DFT results

compound, symmetry, case, theory, remark, result, experiment
Sc3CuAl2, P4/mmm, -, GGA-PBEsol, -, elastic constant C33 103.9 GPa; elastic constant C44 79.25 GPa; Poisson's ratio (Hill average) 0.270; longitudinal speed of sound in a polycrystal 6.204 km/s; transverse speed of sound in a polycrystal 3.484 km/s; elastic Debye temperature 439.2 K, -
SrMgCd₅, No. 119, -, PET-MAD-S 1.6 (machine-learned potential), -, volume 24 Å³ per atom, -
BeZn3Te4, P-43m, -1.5% biaxial strain in the (001) plane, BLYP+D3(BJ)-ATM, -, "energy relative to the unstrained cell 2.773 meV/atom; mean in-plane stress, positive in tension -1.141 GPa", -
Ruddlesden–Popper cesium tetrachlorocadmate, No. 139, -, optB88-vdW, -, calculated band gap 3.1 eV, "Cs2CdCl4 (Ruddlesden-Popper n=1, I4/mmm): optical gap 4.91 eV (nanostructure, 11 nm, diffuse reflectance UV-vis)"
Rb₅NaSOTe, No. 99, -, HISS, -, calculated band gap 2.7 eV, -
Pt₃Se₈, No. 148, -, SevenNet-0 (machine-learned potential), without LO-TO splitting, top optical phonon 176 cm⁻¹, -
Mg3Hf5Zr, Cm, -, r²SCAN, -, longitudinal speed of sound in a polycrystal 4.192 km/s; transverse speed of sound in a polycrystal 2.493 km/s; elastic Debye temperature 290.2 K, -
Ca3MgSe4, P-43m, -, evGW0@r2SCAN, -, calculated band gap 4.5 eV, -
Na₂CuAsSe₄, No. 121, -, MACE-MPA-0 (machine-learned potential), doubtful: the cell is unstable against strain in DFT, bulk modulus 28 GPa, -
CsY2TlS4, P-6m2, -, GGA-PBEsol, -, bulk modulus 48 GPa, -
PbZn3SSe3, Pmm2, on the lattice of PbCd3SSe3, r²SCAN, -, mean distance to the nearest neighbour 2.601 Å; mean distance from the Zn site to its 4 nearest neighbours 2.609 Å, -
Sc2SnSe, R-3m, -, MACE-MPA-0 (machine-learned potential), -, volume 23 Å³ per atom, -
Ge₂SiN₄, No. 74, -2.25% equibiaxial strain in (001), HSE, -, calculated smallest direct gap 3.802 eV, -
CaLiIn₅, No. 123, -, vdW-DF, doubtful: it includes the strain energy of another functional's geometry, energy of formation -0.2 eV per atom, -
TaV₃WRu, No. 44, -, PET-OMat-S (machine-learned potential), -, energy of formation -0.2 eV per atom, -
scheelite-type PbWO4, I41/a, -, r²SCAN, -, calculated smallest direct gap 3.783 eV, band gap 3.9 eV (scheelite)